SiGe (space group Pm) was studied in PET-MAD-S 1.6 (machine-learned potential), where its V/N equals 21.4 A^3/atom.
Within PBEsol, a (110)-oriented surface of RuNiAl2 (space group P4/mmm) (8.4 Å thick) is found to have a surface formation energy of 2.20 J m-2.
Within PBE+D3(BJ), a free-standing 2D crystal of HfZr2VSe8 (space group C2/m) (2L) is found to have a nearest-neighbor distance averaged over all atoms of 2.593 Å, a thickness d from the bottommost to the topmost atom of 9.300 Å and an average interlayer distance d of 6.012 Å.
Neutral V_Ca (next to 3 O and 3 S) in Ca6O4SeS (space group P-3m1) (simulation box of 36 atoms) was studied in PBE+D3(BJ), where its theoretical widest band gap in the vicinity of the Fermi level equals 1.590 eV and its theoretical gap between the highest occupied and lowest unoccupied levels equals 0.000 eV.
Within r²SCAN, neutral V_Ti in B2 TiRu (space group Pm-3m) (simulation box of 32 atoms) is found to have a DOS within ~0.4 eV of EF of 0.335 states/eV per atom.
A neutral Se-on-Cd antisite (site 1 of 3) in CdZnSSe (space group Cm) (36-atom cell) was studied in PBE, where its theoretical widest band gap in the vicinity of the Fermi level equals 0.867 eV and its theoretical gap between the highest occupied and lowest unoccupied levels equals 0.867 eV. Experimentally, Cd0.5Zn0.5S0.5Se0.5 (wurtzite, P63mc) has a band gap of 2.43 eV (film, 300 K, optical transmission).
Rh3Co4Ru5 (space group C2) was studied in SevenNet-0 (machine-learned potential), where its bulk modulus B0 equals 222 GPa.
Within PBEsol, a (100)-oriented surface of Ba2CdAs2 (space group Cmc21) (6.8 Å thick) is found to have an electron affinity (EA) of 2.80 eV.
A (010)-oriented surface of MgCdZn2O4 (space group Amm2) (3.9 Å thick) was studied in SevenNet-l3i5 (machine-learned potential), where its surface formation energy equals 2.30 J m-2.
Within MACE-MPA-0 (machine-learned potential), Li2CdSiO4 (space group Pmn21) is found to have a V/N of 11.6 A^3/atom. In experiments on Li2CdSiO4 (Pnma), the volume is 11.11 Å³/atom (diffraction).
Fe_Ga (next to 4 P) in Ga3P2As (space group P3m1) (on 1 of 12 sublattice sites) was studied in MS2, where its net spin magnetisation per cell equals 1 Bohr magnetons and its largest local spin magnetic moment μ_spin equals 1.077 Bohr magnetons.
Within SevenNet-0 (machine-learned potential), alpha-tin(II) oxide (remark: doubtful: it includes the strain energy of another functional's geometry) is found to have a formation energy per atom of -1.31 eV per atom. In the lab, it shows a formation enthalpy of -285.8 kJ/mol (298 K).